| Compound | Space group | Functional | Result | experiment |
|---|---|---|---|---|
| HgCs$_{2}$Se$_{2}$ | Pbam | r2SCAN+rVV10 | average volume per atom 40.0 A^3/atom | volume = 39.83 Å³/atom (100 K, diffraction) |
| (110) C$_{4}$S$_{2}$F$_{12}$ surface | P2$_{1}$/c | r2SCAN+D4 | specific surface energy 0.09 J m-2 | - |